First-principles data

We ran DFT (PBE) on V2NbSi6 (C222) and found that its formation enthalpy is -0.48 eV/atom.

When L10 FeNi (biaxially strained by -1.5% in the (100) plane) is calculated with r2SCAN meta-GGA, the calculated Eg is 0.00 eV.

We ran DFT (PBEsol) on In2CuLiSe4 (I-4) (biaxially strained by -0.5% in the (001) plane) and found that its V/N is 24.8 A^3/atom.

We ran GLLB-SC on Si5Ge3 (P-43m) and found that its calculated Eg^dir is 0.888 eV.

We ran r2SCAN meta-GGA on Nb4NaO5F (P4/mmm) and found that its formation enthalpy is -2.53 eV/atom.

We ran DFT (PBE) on tantalum(III) nitride (P-6m2) (at the lattice parameters of VN) and found that its elastic stiffness c33 is 1667 GPa and its elastic stiffness c44 is 503.1 GPa.

We ran DFT (PBEsol) on c-boron nitride (at 4.5 GPa) and found that its calculated Eg^dir is 8.792 eV. Measurements on BN (hexagonal layered, P63/mmc) find a smallest direct gap of 6.36 eV (film, 300 K, photocurrent excitation spectroscopy).

When NbTiTa4C2N4 (P3m1) is calculated with DFT (PBE), the density of states N(E) averaged over approximately EF ± 0.4 eV is 0.450 states/eV per atom and the spin polarization around the Fermi energy is 5.59 %.

When vacancy-ordered double perovskite rubidium chloroplatinate is calculated with rev-vdW-DF2, the calculated Eg is 1.60 eV.

We ran DFT (PBEsol) on Zr2SrBaO6 (Imm2) and found that its formation enthalpy is -3.41 eV/atom.

When HfTi2O5 (Cm) (biaxially strained by -1.2% in the (001) plane) is calculated with MACE-MPA-0 (machine-learned potential), the strain-induced change in total energy is 1.319 meV/atom and the ⟨σ∥⟩ (tension positive) is -1.374 GPa.

We ran MACE-MPA-0 (machine-learned potential) on griceite (lithium fluoride) (+0.5% [001] uniaxial strain) and found that its V/N is 8.6 A^3/atom. As measured, unstrained LiF (Fm-3m) has a volume of 8.17 Å³/atom (diffraction).

We ran DFT (PBEsol) on CdNiO4 (Imma) and found that its formation enthalpy is -0.60 eV/atom.

When RuV2IrO6 (R3) is calculated with r2SCAN meta-GGA, the net magnetization is 0.30 Bohr magnetons per atom.

When Al5CuMoW (P4/mmm) is calculated with DFT (PBE) (remark: doubtful), the density of states N(E) averaged over approximately EF ± 0.2 eV is 0.130 states/eV per atom.

When paraelectric caesium dihydrogen phosphate (+2.25% shear deformation between [001] and [010]) is calculated with LAK (remark: doubtful), the directionally averaged hole effective mass (harmonic mean) is 5.501 m_0.

When TiNbSr2O6 (I4/m) is calculated with DFT (PBE), the V/N is 12.8 A^3/atom.

When VZr3C4 (Pm-3m) is calculated with DFT (PBEsol), the density of states N(E) averaged over approximately EF ± 0.2 eV is 0.342 states/eV per atom, the shear modulus (VRH average) is 174.4 GPa, the E_Hill is 422.8 GPa, the elastic stiffness c11 is 517.1 GPa, the elastic stiffness c12 is 108.8 GPa and the elastic stiffness c44 is 157.0 GPa.

We ran DFT-LDA on InGaSSe (P3m1) (+1.2% biaxial strain in the (0001) plane) and found that its strain-induced change in total energy is 2.074 meV/atom and its ⟨σ∥⟩ (tension positive) is 1.265 GPa.

We ran GLLB-SC on In2AlN3 (Immm) and found that its calculated Eg is 1.77 eV.

When Ge7C (P3m1) is calculated with DFT (PBE) (remark: doubtful), the density of states N(E) averaged over approximately EF ± 0.2 eV is 0.069 states/eV per atom.

We ran DFT (PBEsol) on PtNi3GeSi3 (Pm) (+1% biaxial strain in the (001) plane) and found that its V/N is 13.1 A^3/atom.

When ZnK6Se4 (P63mc) ((0001) in-plane biaxial strain of +1.5%, no out-of-plane cell relaxation) is calculated with DFT (PBE), the directionally averaged hole effective mass (harmonic mean) is 1.042 m_0, the strain-induced change in total energy is 2.005 meV/atom and the ⟨σ∥⟩ (tension positive) is 0.670 GPa.

When Hg2Zn5S6Te (R3m) (-1% biaxial strain in the (0001) plane) is calculated with DFT-LDA, the strain-induced change in total energy is 1.566 meV/atom and the ⟨σ∥⟩ (tension positive) is -1.177 GPa.